compound  space group  case  functional  remark  highest optical phonon frequency at Γ [1/cm]  expt.
GaAlNP  #156  -  PET-OMat-S (machine-learned potential)  without LO-TO splitting  644  -
PbCdSeTe  #156  -  PET-OMat-S (machine-learned potential)  without LO-TO splitting  153  -
ordered HgSe0.5Te0.5  #160  -  DFT (r2SCAN)  without LO-TO splitting  159  -
GaAlSb2  R3m  +3.38% shear strain between [1-100] and [11-20]  DFT-PBE  without LO-TO splitting  312  -
Cu2O  Pn-3m  -  PBE+D3  without LO-TO splitting  645  highest zone-centre phonon = 605 cm⁻¹ (cuprite, single crystal, infrared reflectance with Kramers-Kronig transformation)
anatase-type zirconium(IV) oxide  #141  -  DFT-PBEsol  without LO-TO splitting  618  ZrO2 (monoclinic, P21/c): highest zone-centre phonon = 757 cm⁻¹ (highest Raman-active mode, Raman spectroscopy)
Au3In2Bi  #12  -  PET-OMAD-S (machine-learned potential)  without LO-TO splitting  134  -
Ba2Bi2Se5  P-3m1  -  rev-vdW-DF2  without LO-TO splitting  168  -